DFT results

Compound & Space group & Case & expt. & Theory & Remark & Result \\
\hline
Sr$_2$ZrNbO$_6$ & P4/mmm, tetragonal & - & - & DFT-PBE & - & cell parameter a 4.117 Å; c-axis lattice parameter 8.249 Å; density 5.409 g/cm^3; average distance from each atom to its closest neighbor 2.215 Å \\
MoSeTe & - & 2D sheet, under an in-plane biaxial strain of -2.4% & - & HSE06@PBE & doubtful & EA 3.79 eV \\
beta-ZnP$_2$O$_6$ & - & uniaxial strain ∥ [100]: +2% & unstrained ZnP2O6 (Cc): volume 13.17 Å³/atom (293 K, diffraction) & DFT-PBEsol & - & V/N 13.6 Å³ per atom \\
VCoSi & F-43m, cubic & -1% (001) biaxial strain & - & WC & - & orientationally averaged effective hole mass (harmonic average) 0.657 m_0 \\
Sc$_2$RuFeO$_6$ & R3, rhombohedral & - & - & PET-OMat-S (machine-learned potential) & - & bulk modulus B 174 GPa \\
InSc$_2$F$_9$ & Cmmm, orthorhombic & - & - & DFT-PBEsol & - & density 3.104 g/cm^3; average distance from each atom to its closest neighbor 2.015 Å; cell parameter a 5.741 Å; b lattice parameter 17.23 Å; c-axis lattice parameter 4.064 Å; average distance from the In site to its 6 nearest neighbors 2.061 Å \\
ZnGeN2 & R-3m & - & ZnGeN2 (orthorhombic, Pna21): band gap 3.3 eV & HSE06@PBE & - & calculated E$_{gap}$ 1.88 eV \\
2H-MoSe$_2$ & - & - & band gap 1.1 eV (2H, indirect, bulk) & DFT (r2SCAN) & - & calculated E$_{gap}$ 0.97 eV \\